We ran SevenNet-0+D3(BJ) (machine-learned potential) on Sb3ScSe3Te3 (R3m) and found that its ΔHf is -0.56 eV/atom.
When rock salt InN is calculated with DFT (PBEsol), the ΔHf is 0.12 eV/atom. In the lab, InN (P63mc) shows a formation enthalpy of -4.8 kcal/mol (298 K).
When ordered Sn0.2Si0.8C (R3m) is calculated with PET-OMAD-S+D3(BJ) (machine-learned potential), the ΔHf is 0.00 eV/atom.
We ran DFT (PBE) on the indium oxide In2O3 (P-3m1) (remark: doubtful: it includes the strain energy of another functional's geometry) and found that its ΔHf is -1.41 eV/atom. When In2O3 (Ia-3) is measured, the formation enthalpy is -925.8 kJ/mol (298 K, Kubaschewski thermochemical tables).
We ran DFT (r2SCAN) on BaHfNbO6Sr (F-43m) and found that its ΔHf is -3.41 eV/atom.
When Ca3SSi (P3m1) is calculated with DFT (LDA) (remark: doubtful: it includes the strain energy of another functional's geometry), the ΔHf is -0.88 eV/atom.
We ran PBE+D3(BJ) on the vanadium tin selenide VSnSe4 (P-3m1) and found that its ΔHf is -0.44 eV/atom.
We ran DFT (LDA) on ordered Mg0.5Zn0.5SnO2 (P4/nmm) (remark: doubtful: it includes the strain energy of another functional's geometry) and found that its ΔHf is -1.83 eV/atom.
We ran DFT (PBE) on ordered W0.5Mo0.5O3 (P4/mmm) and found that its ΔHf is -2.02 eV/atom.
We ran rSCAN on La2ScRuO6 (Fm-3m) (remark: doubtful: it includes the strain energy of another functional's geometry) and found that its ΔHf is -3.03 eV/atom.
When Br2Cu2Se (Pmmm) is calculated with DFT (LDA) (remark: doubtful: it relaxed to a cell whose proportions differ from the given one's by over 8%), the ΔHf is -0.20 eV/atom.
We ran DFT (PBE) on cubic GeTe and found that its ΔHf is -0.08 eV/atom. Experimentally, GeTe (R3m) has a formation enthalpy of -7.8 kcal/mol, or -0.169 eV/atom (298 K).
We ran DFT (PBE) on α′-CoFe and found that its ΔHf is -0.07 eV/atom.
We ran PET-OMat-S (machine-learned potential) on AlBGaN3 (P3m1) and found that its ΔHf is -0.75 eV/atom.
When pyrite-type SnO2 (Pa-3) is calculated with MACE-MPA-0 (machine-learned potential), the ΔHf is -1.72 eV/atom. As measured, SnO2 (tetragonal, P42/mnm) has a formation enthalpy of -577.6 kJ/mol, or -1.995 eV/atom (298.15 K).
When ordered Sc0.6In0.4N (I4/mmm) is calculated with DFT (r2SCAN) (remark: doubtful: it includes the strain energy of another functional's geometry), the ΔHf is -1.26 eV/atom.
When AgCoCrO4 (Imma) is calculated with PBE+U, the ΔHf is -1.24 eV/atom.
When the zinc tin cadmium oxide ZnSnCd2O4 (I4mm) is calculated with DFT (r2SCAN) (remark: doubtful: it includes the strain energy of another functional's geometry), the ΔHf is -1.07 eV/atom.
We ran DFT (PBE) on intermetallic Zr3RuFe (P63/m) and found that its ΔHf is 0.00 eV/atom.
When the tantalum tungsten molybdenum sulfide TaW2MoS8 (P3m1) is calculated with PBE+D3(BJ), the ΔHf is -1.02 eV/atom.
We ran SevenNet-l3i5 (machine-learned potential) on ZnTiCTe (R3m) and found that its ΔHf is 0.22 eV/atom.
We ran vdW-DF on BInN2 (P3m1) and found that its ΔHf is 0.04 eV/atom.
We ran DFT (LDA) on ordered GaP0.2As0.8 (R3m) (remark: doubtful: it includes the strain energy of another functional's geometry) and found that its ΔHf is -0.34 eV/atom.
We ran r2SCAN+rVV10 on MgSn5O6 (Cm) (remark: doubtful: it includes the strain energy of another functional's geometry) and found that its ΔHf is -1.66 eV/atom.
We ran DFT (LDA) on SrSeS (Cc) and found that its ΔHf is -1.47 eV/atom.
We ran AM05 on GeHf2N4 (P21/m) (remark: doubtful: it includes the strain energy of another functional's geometry) and found that its ΔHf is -1.17 eV/atom.
When the niobium molybdenum telluride NbMo3Te8 (P-6m2) is calculated with WC (remark: doubtful: it includes the strain energy of another functional's geometry), the ΔHf is -0.27 eV/atom.
When Ba2NbO6P (P4/mmm) is calculated with MACE-MPA-0 (machine-learned potential) (remark: doubtful: it relaxed to a cell whose proportions differ from the given one's by over 8%), the ΔHf is -2.44 eV/atom.
We ran DFT (PBEsol) on fluorite-type Al2Pt and found that its ΔHf is -0.86 eV/atom. When Al2Pt (Fm-3m) is measured, the formation enthalpy is -252 kJ/mol, or -0.8706 eV/atom (quoted from the de Boer and Pretorius compilations).
We ran DFT (PBEsol) on the hafnium carbide Hf3C2 (P63/mmc) and found that its ΔHf is -0.79 eV/atom.
When ClInTe (P63mc) is calculated with PBE+D3(BJ), the ΔHf is -0.58 eV/atom.
When ScAlN2 (I-42d) is calculated with DFT (r2SCAN), the ΔHf is -1.66 eV/atom.